First-principles data

InZnPS (R3m)
functional: DFT (r2SCAN)
electronic permittivity by r2SCAN: 7.28

GaBe3CuO5 (R3m)
functional: hybrid DFT (HSE06)
calculated least direct gap: 3.83 eV

Ta16CuGa7C4 (R3m)
functional: DFT (r2SCAN)
calculated band gap: 0.0 eV

CdCaO2 (R-3m)
functional: hybrid DFT (HSE06)
calculated band gap: 3.4 eV
experiment: Cd0.5Ca0.5O (alloy, Fm-3m): optical gap = 2.83 eV

cubic CdCsBr3
functional: the study of doping limits (r2SCAN+rVV10, against HSE06's band edges)
n-type doping limit below the conduction-band bottom: -0.96 eV

VCa4O5 (I4/m)
functional: r2SCAN+U
energy of formation: -3.0 eV/atom

LaTlS2 (R-3m)
functional: hybrid DFT (HSE06)
calculated least direct gap: 3.20 eV
calculated band gap with spin-orbit coupling: 2.60 eV

HfOS (R3m), wavelength: 355, thickness: 2000, diameter: 80, bias: 5, gap: HSE06, bands: semilocal
functional: a photodiode's simulation (drift-diffusion, with HSE06's gap and AMSET on r2SCAN's bands)
quantum efficiency at 355 nm: 100 %

Zn2SrSb2 (I4/mmm)
functional: r2SCAN+rVV10
volume: 26 Å³/atom
experiment: Zn2SrSb2 (P-3m1): volume = 27.06 Å³/atom (diffraction)

Ga3Rh5O12 (C2/c)
functional: DFT (r2SCAN)
bulk modulus: 194 GPa

MgGa6SiO12 (R-3)
functional: DFT (r2SCAN)
density: 5.68 g/cm³
energy above competing phases: 112 meV/atom
cohesive energy: 5.10 eV/atom

LiGa4As3Te2 (I-4m2)
functional: DFT (r2SCAN)
electronic permittivity by r2SCAN: 9.22

SiTe (Cmc21)
functional: r2SCAN+rVV10
lattice thermal conductivity in its best direction at 300 K by the Boltzmann equation in r2SCAN: 13.89 W/(m K)

ZnSnO2 (Pca21)
functional: hybrid DFT (HSE06)
calculated band gap: 3.2 eV

MgCuKSiS4 (Pc), (010) surface plane
functional: DFT (r2SCAN)
ionization energy: 5.1 eV

ZrNH (P-62m)
functional: HSE06 with spin-orbit coupling where it matters, at 300 K
density-of-states mass of the holes in HSE06: 0.63 mₑ

Sc8N7 (Fm-3m)
functional: DFT (r2SCAN)
shear modulus: 147 GPa
Young's modulus: 352 GPa

BiLiO2 (Iba2)
functional: HSE06 with spin-orbit coupling
band gap with spin-orbit coupling in HSE06: 3.31 eV
spin splitting at the valence edge in HSE06: 16 meV
spin splitting at the conduction edge in HSE06: 24 meV
valley splitting of the valence edge in HSE06: 0.000 meV
excess of the least direct gap over the band gap with spin-orbit coupling in HSE06: 0.01 eV

In7Ge2P7 (R3m)
functional: hybrid DFT (HSE06)
calculated least direct gap: 0.23 eV

Sc4Te3I2 (P-3m1), (0001) surface
functional: r2SCAN+rVV10
work function: 3.6 eV

AlLaSrSiO6 (F-43m), (211) surface plane, different surface termination
functional: DFT (r2SCAN)
remark: may be polar
surface energy: 2.5 J/m2

VMg6O7 (R-3), temperature: 300, grain: 20
functional: r2SCAN+U
remark: without scattering by spins
lattice thermal conductivity in its best direction at 300 K by the Boltzmann equation in r2SCAN+U: 27.39 W/(m K)
mean lattice thermal conductivity with one isotope of each element at 300 K by the Boltzmann equation in r2SCAN+U: 28.89 W/(m K)
lattice thermal conductivity along a at 300 K by the Boltzmann equation in r2SCAN+U: 27.28 W/(m K)
lattice thermal conductivity along b at 300 K by the Boltzmann equation in r2SCAN+U: 27.28 W/(m K)
lattice thermal conductivity along c at 300 K by the Boltzmann equation in r2SCAN+U: 27.39 W/(m K)

Nb3Cu7Cs2Te12 (Imm2)
functional: DFT (r2SCAN)
net moment: 0.0 μB/atom

Cu3Rb2Se3 (Cmcm)
functional: r2SCAN+rVV10
density: 4.36 g/cm³
energy above competing phases: 95 meV/atom
cohesive energy: 3.38 eV/atom
states at Fermi level: 0.23 per eV per atom